1. rhombohedral Al₄Pd₂RhLa (R3̄m, #166), neutral antisite Al on the Rh sublattice (Al_Rh), 32-atom supercell, elemental reference states: GGA-PBEsol defect formation energy 2.17 eV
2. orthorhombic Zn₄Ca₃(0 1 0) slab (Immm, #71), 8.8 Å thick: GGA-PBEsol work function 3.15 eV
3. PbCd5S3Te3 (Cm), neutral S-on-Te antisite (next to 4 Cd), 36-atom cell: DD-PBE0+SOC theoretical widest gap near the Fermi level 1.484 eV, theoretical gap between filled and empty levels 1.484 eV
4. trigonal Al₃CuNiPdY₃ (P3, #143), neutral antisite Pd on the Al sublattice (Pd_Al), 27-atom supercell: r²SCAN mean outward shift of the defect site's first shell of neighbours 0.007 Å, largest shift of a host atom 0.137 Å
5. monoclinic In₄PbBaO₈ (P2/m, #10): MACE-MPA-0 (machine-learned potential) transverse speed of sound in a polycrystal 2.120 km/s, elastic Debye temperature 276.3 K
6. orthorhombic Sn₂PbS₂Se (Cmc2₁, #36): r²SCAN energy of formation -0.51 eV/atom
7. Ti5Pd (Cmmm), W substituting for Ti (site 3 of 3), 10% W: TPSS density of states within about 0.4 eV of the Fermi level 1.225 states/eV per atom
8. orthorhombic NiCo₃Ti₂Ge₄ (C222, #21): HSE volume 13.5 Å³/atom
9. monoclinic Bi₂SrO₄ (C2/m, #12), Zr substituting for Bi (Zr_Bi) (site 2 of 2), substituted fraction x = 1/8: r²SCAN+D3(BJ) net spin moment of the cell 1 μB
10. orthorhombic Ni₄ZrHf₂Si₄ (Immm, #71): vdW-DF2 theoretical band gap 0.00 eV
11. MoNi4 (I4/m), (101) surface, 8.9 Å film: BEEF-vdW theoretical band gap 0.00 eV; vs measured: bulk MoNi4 (I4/m): band gap 0 eV (metallic, no gap)
12. orthorhombic Al₂CoHf (Cmcm, #63): PBEsol+DMFT largest lasting moment of a d shell in the paramagnet 0.078 μB, largest instantaneous moment of a d shell 1.364 μB, mass enhancement of the quasiparticles 1.147
13. Cs2CeI6 (Fm-3m): HSEsol theoretical smallest direct gap 1.909 eV
14. ZrPtGa2 (Pnma), (001) surface, 4.9 Å film: HSE12 work function 4.44 eV
15. Sc3Si5 (P31m), Al substituting for Si (6-fold site), 1 in 15: HSEsol density of states within about 0.4 eV of the Fermi level 0.275 states/eV per atom
16. cubic Sr₂NF(0 0 1) slab (Fd3̄m, #227), 10.6 Å thick: r²SCAN+D4 surface energy 0.60 J/m2
17. Ge2STe (Pmc21), sheet, 4 layers: rVV10 cleavage energy 0.53 J/m2
18. hexagonal Zn₂NiSr₂P₃ (P6₃/mmc, #194), Zr substituting for Sr (Zr_Sr), substituted fraction x = 1/12: GGA-PBEsol density of states within about 0.4 eV of the Fermi level 0.266 states/eV per atom
19. Y3Pd2Ga3Ge (P-62m), (10-10) surface, 6.4 Å film: SCAN+rVV10 (remark: doubtful: it includes the strain energy of another functional's geometry) surface energy 1.62 J/m2
20. trigonal IrMgRbCl₆(112̄0) slab (P312, #149), 6.3 Å thick: GGA-PBEsol surface energy 0.38 J/m2
21. orthorhombic Bi₂S₂Se (Immm, #71): LDA (remark: doubtful: it includes the strain energy of another functional's geometry) energy of formation -0.35 eV/atom
22. monoclinic Cd₃O₂Cl₂(0 0 1) slab (P2₁/c, #14), 14.9 Å thick: PET-MAD-S 1.6 (machine-learned potential) surface energy 0.73 J/m2
23. orthorhombic SnTiBa₂O₆ (Amm2, #38), neutral Cu in an interstitial position (Cuᵢ), 30-atom supercell: r²SCAN (remark: doubtful: the moment doesn't fit the electron count, so bands are partly filled on this k-mesh) net spin moment of the cell 0.750 μB, largest spin moment on one atom 0.275 μB
24. monoclinic Ga₂Se₃, Mo substituting for Ga (Mo_Ga) (site 1 of 2), substituted fraction x = 1/12: DD-PBE0 theoretical widest gap near the Fermi level 1.081 eV, theoretical gap between filled and empty levels 1.081 eV, net spin moment of the cell 1 μB, largest spin moment on one atom 0.776 μB; vs measured: undoped Ga2Se3 (β, Cc): band gap 1.96 eV (300 K, indirect, electroabsorption)
25. tetragonal NiFe₂Hf₃ (P4/mmm, #123): AM05 density of states within about 0.4 eV of the Fermi level 0.811 states/eV per atom
26. orthorhombic Al₃Ni₃PtRu (Amm2, #38): HSE theoretical band gap 0.00 eV
27. Ta4Re2MoIr (Pmmm): PET-OMAD-S (machine-learned potential) energy of formation -0.38 eV/atom
28. trigonal ZrHf₄S₁₀ (P3̄m1, #164), neutral S vacancy (V_S) (site 2 of 5), 60-atom supercell: DD-PBE0 (remark: doubtful: a hybrid seldom loses a moment, so this one has probably kept a false state from its start) theoretical widest gap near the Fermi level 1.391 eV, net spin moment of the cell 0.000 μB, largest spin moment on one atom 0.001 μB
29. rhombohedral Ga₂CaAs₂O₇ (R32, #155): HSE energy of formation -1.92 eV/atom
30. tetragonal AuPd₁₄Zr (P4/mmm, #123), neutral Pd vacancy (V_Pd) (site 2 of 5), 32-atom supercell, elemental reference states: r²SCAN defect formation energy 1.01 eV
31. monoclinic HfO₂(1 1 0) slab, 7.2 Å thick: LDA electron affinity 2.51 eV; vs measured: HfO2 (phase not stated): electron affinity 2.5 eV
32. orthorhombic Au₂CoLa₅(1 0 0) slab (Pbam, #55), 4.5 Å thick: GGA-PBEsol work function 2.73 eV